Computed values

| Formula | Space group | Case | measured | Theory | Result |
|---|---|---|---|---|---|
| La8N4O3Se3 | Pm | - | - | DFT (PBEsol) | average of the 5 shortest interatomic distances from the O site 2.652 Å |
| ScPb2BiO6 | Amm2 | on the lattice of ScPb2TaO6 | - | LAK | computed smallest direct gap 0.313 eV |
| SnMgO2 | P4/nmm | - | - | rev-vdW-DF2 | conduction-band effective mass 0.38 m_0 |
| KSbSeTe | - | sheet | - | DFT (PBEsol) | CBM depth below vacuum 4.50 eV |
| TiSnS4 | P3m1 | biaxial ε_∥ = +2%, (0001) plane | - | GW (G₀W₀@PBE) | computed smallest direct gap 1.524 eV |
| rock-salt yttrium arsenide | Fm-3m | - | density = 5.59 g/cm³ (298 K), a = 5.786 Å (NaCl type) | DFT (PBE) | crystallographic density D_x 5.501 g/cm³; ⟨d_NN⟩ 2.913 Å; cell parameter a 5.827 Å; average of the 6 shortest interatomic distances from the As site 2.913 Å |
| cesium hexabromoselenate (Cs2SeBr6) | Fm-3m | - | - | r2SCAN meta-GGA | V/N 35.8 Å^3/atom |
| wurtzite cadmium sulfide | P63mc | - | volume = 25.12 Å³/atom (diffraction) | DFT-LDA | V/N 24.1 Å^3/atom |